| Compound | Space group | Case | Theory | Remark | Result | measured |
|---|---|---|---|---|---|---|
| Cr2O6V | P42/mnm | - | PBE+U | - | maximum site-projected spin moment 2.710 Bohr magnetons | - |
| silver chromium disulfide | R3m | - | revTPSS | - | maximum site-projected spin moment 2.889 Bohr magnetons | ordered moment = 2.66 μB (for Cr, at 1.5 K, by neutron diffraction, on a powder) |
| CdCl2-type NiCl2 | R-3m | -1% biaxial strain in the (0001) plane | DFT (LDA) | - | maximum site-projected spin moment 1.403 Bohr magnetons; strain-induced change in total energy 1.565 meV/atom; avg. in-plane stress (+ = tension) -1.428 GPa | unstrained NiCl2 (R-3m): ordered moment = 2.11 μB (for Ni) |
| FeMg3O8Si2 | Pmc21 | uniaxial strain ε = +2.25% along [010] | SCAN | - | maximum site-projected spin moment 3.661 Bohr magnetons | - |
| CrCuO6Si2 | C222 | - | PBE+U | - | maximum site-projected spin moment 3.080 Bohr magnetons | - |
| Gd2Ni12P7 | P-6 | - | PBE+U | - | maximum site-projected spin moment 6.900 Bohr magnetons | - |
| KO9V4 | Pmn21 | - | DFT-r2SCAN | - | maximum site-projected spin moment 1.040 Bohr magnetons | - |
| MnCl2 | C2/m | +2.4% biaxial strain in the (001) plane, other dimensions held | DFT (LDA) | - | maximum site-projected spin moment 4.279 Bohr magnetons; strain-induced change in total energy 6.740 meV/atom; avg. in-plane stress (+ = tension) 2.114 GPa | - |
| CrN2W | R-3m | in the CrNbN2 lattice | DFT-HSE06 | - | maximum site-projected spin moment 2.464 Bohr magnetons | - |
| Fe4Y3Zn4 | I-43m | - | DFT-PBE | - | maximum site-projected spin moment 1.930 Bohr magnetons | - |
| Mn2O6Pt | P42/mnm | - | PBE+U | - | maximum site-projected spin moment 3.440 Bohr magnetons | - |
| manganese(II) selenide | R-3m | - | DFT-PBEsol | - | maximum site-projected spin moment 4.074 Bohr magnetons | - |
| SrFe2P4O14 | P-1 | - | rSCAN | not the ground state | maximum site-projected spin moment 4.215 Bohr magnetons | - |
| Bi2MnS4 | - | 2D slab | HSEsol | - | maximum site-projected spin moment 4.469 Bohr magnetons | - |
| ordered VW0.5Mo0.5S4 | P-6m2 | - | DFT-HSE06 | - | maximum site-projected spin moment 1.141 Bohr magnetons | - |
| CuLi4MnO4 | P2/m | - | HSE03 | - | maximum site-projected spin moment 2.967 Bohr magnetons | - |
| CuF4Na2 | P21/c | (100) biaxial strain, ε = +0.75% | DFT-PBEsol | - | maximum site-projected spin moment 0.694 Bohr magnetons; strain-induced change in total energy 0.123 meV/atom; avg. in-plane stress (+ = tension) 0.638 GPa | - |
| CrGe2SiTa4 | I4/mcm | - | DFT-PBE | - | maximum site-projected spin moment 1.900 Bohr magnetons | - |
| PbCoBO4 | Pnma | - | PBE+U | - | maximum site-projected spin moment 0.000 Bohr magnetons | - |
| CoS6Sr2W | Fm-3m | under an applied pressure of 2 GPa | DFT (LDA) | - | maximum site-projected spin moment 0.916 Bohr magnetons | - |
| MnCo3Cr8O16 | P-4m2 | - | PBE+U | - | maximum site-projected spin moment 4.550 Bohr magnetons | - |
| CoCs3F6 | Fm-3m | - | DFT-r2SCAN | not the ground state | maximum site-projected spin moment 3.104 Bohr magnetons | - |
| Na2V6O15 | Cm | - | PBE+U | - | maximum site-projected spin moment 1.020 Bohr magnetons | - |
| EuCo2Al9 | P6/mmm | - | DFT-PBE | - | maximum site-projected spin moment 6.594 Bohr magnetons | - |